First-principles data

Task: estimate the HSE result for the (010) face of Cu2ZnSiSSe3 (#8) (3.8 Å film).
Answer: average nearest-neighbor distance 2.252 angstrom, slab thickness between the outermost nuclei 3.713 angstrom and minimum atomic pair distance r_min 2.175 angstrom

Q: What does GGA-PBEsol give for a (001) film of Ag8Zn2Ga (about 12 Å thick (on the ordered crystal's own axes), with Li for the outermost Ag)?
A: The N(E) within ~0.2 eV of E_F is 0.344 states/eV per atom.

Q: What does r²SCAN give for Ag substituting for Pd (site 1 of 2) in D022 NbPd3 (I4/mmm) (1 in 27)?
A: The N(E) within ~0.4 eV of E_F is 0.485 states/eV per atom.

Task: estimate the PET-MAD-S 1.6 (machine-learned potential) result for Hf5Zn2Ga (I4/mmm).
Answer: atomic volume 18.7 Å³ per atom

Task: estimate the GGA-PBEsol result for a neutral Hf vacancy in CoHfF6 (R-3) (32-atom cell, from the pure elements) (remark: doubtful).
Answer: E_form 12.94 eV

Task: estimate the r2SCAN+rVV10 result for ordered Ta0.25Nb0.75Co (#6) (remark: doubtful: it includes the strain energy of another functional's geometry).
Answer: mixing energy relative to TaCo and NbCo in the Cmcm structure 0.427 meV/atom

Task: estimate the r²SCAN result for CaAl2Se4 (#97).
Answer: formation energy -1.38 eV atom⁻¹

Q: What does r²SCAN give for the (110) face of NiCu3 (#123) (3.5 Å film)?
A: The average nearest-neighbor distance is 2.417 angstrom, the slab thickness between the outermost nuclei is 1.744 angstrom and the minimum atomic pair distance r_min is 2.353 angstrom.

Task: estimate the GGA-PBEsol result for a neutral Vac_N center (site 6 of 6) in YSc4InN6 (#156) (36-atom cell).
Answer: calculated HOMO-LUMO energy gap ΔE_HL 0.000 eV

Task: estimate the DD-RSH-CAM result for a neutral Vac_O center in Ba2BiTaO6 (#148) (40-atom cell).
Answer: calculated widest band gap in the vicinity of the Fermi level 2.917 eV and calculated HOMO-LUMO energy gap ΔE_HL 2.917 eV
When Ba2BiTaO6 (R-3) is measured, the band gap is 3.2 eV (film, 40 nm, optical absorption).

Q: What does PBEsol+SOC give for TiNbSi2As2 (#99)?
A: The N(E) within ~0.4 eV of E_F is 0.303 states/eV per atom.

Task: estimate the HSE result for the (11-20) surface of Pb2SnS2Se (P-3m1) (8.4 Å film).
Answer: average nearest-neighbor distance 2.696 angstrom, slab thickness between the outermost nuclei 6.671 angstrom and minimum atomic pair distance r_min 2.602 angstrom

Task: estimate the PBEsol+DMFT result for Mn3Ge2 (#166).
Answer: max. long-lived d moment (PM state) 1.196 μ_B, max. instantaneous d moment 2.252 μ_B and mass enhancement m*/m 2.804

Task: estimate the GGA-PBEsol result for MgIrZn (#74).
Answer: N(E) within ~0.4 eV of E_F 0.560 states/eV per atom, G_VRH 66.45 GPa, polycrystalline Young's modulus (Hill) 172.5 GPa and Poisson's ratio (Hill) 0.298

Q: What does GGA-PBEsol give for a neutral Vac_Sr center in SrNiGe3 (#107) (25-atom cell)?
A: The N(E) within ~0.4 eV of E_F is 0.370 states/eV per atom.

Task: estimate the GGA-PBEsol result for the (110) face of MgTaNi2 (#123) (8.7 Å film).
Answer: surface energy per unit area 1.80 J m⁻²